Simulation summary

| Formula | Symmetry | Case | Functional | Remark | Result | experiment |
|---|---|---|---|---|---|---|
| tetragonal MgZnO2 | No. 141 | -0.75% isotropic strain within the (001) plane | DFT-r2SCAN | - | lattice constant a 4.196 angstrom; unit cell dimension c 8.580 angstrom; density 5.350 g/cm^3; mean nearest-neighbor separation 2.099 angstrom; d_min(O–first shell) 2.099 angstrom; d_max from O to its first coordination shell 2.190 angstrom | - |
| Mg5Y | P4/mmm | - | DFT-r2SCAN | - | lattice constant a 3.546 angstrom; unit cell dimension c 11.51 angstrom; density 2.414 g/cm^3; mean nearest-neighbor separation 3.111 angstrom | - |
| tetragonal ZrTiPd | No. 129 | - | DFT-r2SCAN | - | lattice constant a 3.195 angstrom; unit cell dimension c 10.57 angstrom; density 7.557 g/cm^3; mean nearest-neighbor separation 2.786 angstrom; d_min(Zr–first shell) 2.923 angstrom; d_max from Zr to its first coordination shell 3.364 angstrom | - |
| trigonal CaMn2As2 | No. 164 | - | DFT-r2SCAN | not the ground state | lattice constant a 4.285 angstrom; unit cell dimension c 7.069 angstrom; density 4.428 g/cm^3; mean nearest-neighbor separation 2.693 angstrom; d_min(Mn–first shell) 2.602 angstrom; d_max from Mn to its first coordination shell 2.673 angstrom | a = 4.239, c = 7.027 Å (X-ray diffraction) |
| rhombohedral CoCrF6 | No. 148 | - | DFT-PBEsol | not the ground state; doubtful | lattice constant a 5.022 angstrom | - |
| Cd3Zn3S2Se4 | P3m1 | - | DFT-r2SCAN | - | lattice constant a 4.090 angstrom; unit cell dimension c 20.36 angstrom; density 5.142 g/cm^3; mean nearest-neighbor separation 2.469 angstrom | - |
| monoclinic KICl | No. 8 | - | DFT-PBEsol | - | lattice constant a 22.94 angstrom; cell parameter along the b axis 4.524 angstrom; unit cell dimension c 4.563 angstrom; density 2.827 g/cm^3; mean nearest-neighbor separation 2.906 angstrom; β angle of the conventional unit cell 91.41 degrees | - |
| Sn2GeSi | Fmm2 | -1% biaxial strain in the (100) plane | DFT-r2SCAN | - | lattice constant a 4.271 angstrom; cell parameter along the b axis 10.92 angstrom; unit cell dimension c 9.959 angstrom; density 4.836 g/cm^3; mean nearest-neighbor separation 2.539 angstrom; d_min(Si–first shell) 2.471 angstrom | - |
| C15 NbCr2 | Fd-3m | - | DFT-r2SCAN | - | lattice constant a 6.914 angstrom; density 7.914 g/cm^3; mean nearest-neighbor separation 2.585 angstrom; d_min(Nb–first shell) 2.866 angstrom; d_max from Nb to its first coordination shell 2.994 angstrom | a = 6.95 Å (MgCu2 type), density 7.7 g/cm³ |
| tetragonal TiMnPt2 | No. 139 | - | DFT-r2SCAN | - | lattice constant a 3.986 angstrom; unit cell dimension c 7.529 angstrom; density 13.69 g/cm^3; mean nearest-neighbor separation 2.741 angstrom | - |
| tetragonal AgInAt4 | No. 82 | - | DFT-r2SCAN | - | lattice constant a 6.673 angstrom; unit cell dimension c 12.45 angstrom; density 6.367 g/cm^3; mean nearest-neighbor separation 2.863 angstrom | - |
| Mg4ZnO5 | R-3m | - | DFT-r2SCAN | - | lattice constant a 2.979 angstrom; unit cell dimension c 36.46 angstrom; density 4.313 g/cm^3; mean nearest-neighbor separation 2.100 angstrom; d_min(Mg–first shell) 2.088 angstrom; d_max from Mg to its first coordination shell 2.103 angstrom | - |
| BaZnCu2 | C2/m | - | DFT-r2SCAN | - | lattice constant a 7.473 angstrom; cell parameter along the b axis 4.313 angstrom; unit cell dimension c 6.063 angstrom; density 6.146 g/cm^3; mean nearest-neighbor separation 2.653 angstrom; mean Zn–neighbor distance (6 nearest neighbors) 2.510 angstrom | - |
| scheelite-type barium tungstate | - | -2% isotropic strain within the (001) plane | DFT-r2SCAN | - | lattice constant a 5.531 angstrom; unit cell dimension c 12.96 angstrom; density 6.454 g/cm^3; mean nearest-neighbor separation 1.940 angstrom; d_min(Ba–first shell) 2.737 angstrom; d_max from Ba to its first coordination shell 2.756 angstrom | unstrained BaWO4 (tetragonal, I41/a): a = 5.614, c = 12.715 Å, density 6.4 g/cm³ |
| chalcopyrite copper aluminum diselenide | - | - | DFT-r2SCAN | - | lattice constant a 5.595 angstrom; unit cell dimension c 11.04 angstrom; density 4.773 g/cm^3; mean nearest-neighbor separation 2.408 angstrom; d_min(Cu–first shell) 2.421 angstrom; d_max from Cu to its first coordination shell 2.421 angstrom | a = 5.617, c = 10.92 Å (chalcopyrite, 298 K), density 4.7 g/cm³ (chalcopyrite) |
| rhombohedral In3Al2P3As2 | No. 160 | pressurized to 1.5 GPa | DFT-HSE06 | - | lattice constant a 4.079 angstrom; unit cell dimension c 50.12 angstrom; density 4.422 g/cm^3; mean nearest-neighbor separation 2.468 angstrom; d_min(In–first shell) 2.516 angstrom; d_max from In to its first coordination shell 2.606 angstrom | - |
| tetragonal MgCdSc8Zr2 | No. 139 | +1.6% isotropic strain within the (110) plane | DFT-r2SCAN | - | lattice constant a 4.595 angstrom; unit cell dimension c 27.59 angstrom; density 3.871 g/cm^3; mean nearest-neighbor separation 3.185 angstrom; d_min(Mg–first shell) 3.161 angstrom; d_max from Mg to its first coordination shell 3.290 angstrom | - |
| monoclinic GaAlB2N4 | No. 6 | - | DFT-r2SCAN | - | lattice constant a 4.622 angstrom; cell parameter along the b axis 2.828 angstrom; unit cell dimension c 5.038 angstrom; density 4.397 g/cm^3; mean nearest-neighbor separation 1.666 angstrom; β angle of the conventional unit cell 90.14 degrees | - |
| rhombohedral Ti2GaO | No. 160 | - | DFT-r2SCAN | - | lattice constant a 2.904 angstrom; unit cell dimension c 20.91 angstrom; density 5.920 g/cm^3; mean nearest-neighbor separation 2.280 angstrom | - |
| orthorhombic Sr6SiGeO2 | No. 44 | pressurized to 2 GPa | DFT-r2SCAN | - | lattice constant a 7.025 angstrom; cell parameter along the b axis 9.955 angstrom; unit cell dimension c 7.073 angstrom; density 4.421 g/cm^3; mean nearest-neighbor separation 2.640 angstrom; d_min(Ge–first shell) 3.140 angstrom | - |
| Ta3Pd | Cmmm | - | DFT-r2SCAN | - | lattice constant a 3.470 angstrom; cell parameter along the b axis 4.444 angstrom; unit cell dimension c 8.866 angstrom; density 15.77 g/cm^3; mean nearest-neighbor separation 2.767 angstrom | - |
| rhombohedral RbLi2Sb | No. 160 | - | DFT-PBEsol | - | lattice constant a 4.787 angstrom; unit cell dimension c 19.11 angstrom; density 2.905 g/cm^3; mean nearest-neighbor separation 2.893 angstrom | - |
| α-PbO2-type germanium dioxide | - | +1.5% isotropic strain within the (001) plane | DFT-r2SCAN | - | lattice constant a 4.375 angstrom; cell parameter along the b axis 5.406 angstrom; unit cell dimension c 4.722 angstrom; density 6.223 g/cm^3; mean nearest-neighbor separation 1.869 angstrom; d_min(O–first shell) 1.869 angstrom | unstrained GeO2 (rutile, P42/mnm): density 6.286 g/cm³ (293 K, X-ray) |
| tetragonal Al3PAs2 | No. 119 | pressurized to 2 GPa | DFT-r2SCAN | - | lattice constant a 3.936 angstrom; unit cell dimension c 16.67 angstrom; density 3.365 g/cm^3; mean nearest-neighbor separation 2.400 angstrom; d_min(P–first shell) 2.373 angstrom; d_max from P to its first coordination shell 2.373 angstrom | - |